Calculations on ordered In₀.₅Al₀.₂₅Ga₀.₂₅Te (Cm, monoclinic) with DFT-PBEsol yield a mean distance from the Te site to its 2 nearest neighbours of 2.648 Å.
With EAM (force field), we obtain for Ta₄Mo (R3̄m, rhombohedral) a volume of 17.5 Å³/atom.
With SevenNet-l3i5 (machine-learned potential), we obtain for Ca₂ZrBiO₆ (P2₁/c, monoclinic) a bulk modulus of 130 GPa.
When unstrained Cu2ZnSiTe4 (stannite, I-42m) is measured, the band gap is 1.47 eV (300 K, direct). With hybrid DFT (HSE06), we obtain for stannite Cu2ZnSiTe4 (I-42m) (+1.5% uniaxial strain along [110]) a calculated smallest direct gap of 1.087 eV.
Calculations on FePt₂Ag (P4/mmm, tetragonal) (lattice fixed to that of FePt₂Zn) with DFT (r2SCAN) yield a net magnetic moment of 1.02 μB/atom.
Calculations on Ru₃Al₅ (C2/m, monoclinic) with DFT (r2SCAN) yield a volume of 13.8 Å³/atom.
With hybrid DFT (HSE06), we obtain for Mo2C (Pbcn) (+0.5% biaxial strain in the (100) plane) a volume of 12.2 Å³/atom.
Experiment gives CuAlS2 (I-42d) a band gap of 3.35 eV (chalcopyrite). Calculations on chalcopyrite copper aluminum disulfide with GLLB-SC yield a calculated smallest direct gap of 3.851 eV.
When Ba2MnMoO6 (Fm-3m) at ambient pressure is measured, a = 8.168 Å (diffraction). With DFT-PBEsol, we obtain for Ba2MnMoO6 (Fm-3m) (at 10 GPa) (remark: doubtful) a lattice constant a of 7.742 Å, a density of 7.466 g/cm³, a mean distance to the nearest neighbour of 2.084 Å and a mean distance from the Mn site to its 6 nearest neighbours of 1.916 Å.
With DFT-PBEsol, we obtain for Nb₂Ti₃Si₄ (P2₁/c, monoclinic) a volume of 14.8 Å³/atom.
Calculations on MgMn2Hg2Te5 (Cm) (on the lattice of MgCd2Hg2Te5) with DFT-PBEsol yield a net magnetic moment of 1.00 μB/atom.
Calculations on Ca₃Al₂S₅Se (R3, rhombohedral) with DFT (r2SCAN) yield a calculated band gap of 2.56 eV.